Calculated properties

Task: estimate the DFT (PBEsol) result for Ca$_2$PI (space group R-3m, no. 166).
Answer: elastic constant C33 57.05 GPa, elastic constant C44 20.81 GPa, Poisson's ratio (Hill average) 0.240, longitudinal speed of sound in a polycrystal 4.424 km/s, transverse speed of sound in a polycrystal 2.587 km/s and elastic Debye temperature 279.1 K

Task: estimate the DFT (r2SCAN) result for Rb$_4$OBr$_2$ (space group I4/mmm, no. 139).
Answer: volume 36.6 Å³/atom
In the lab, it shows a volume of 36.52 Å³/atom (diffraction).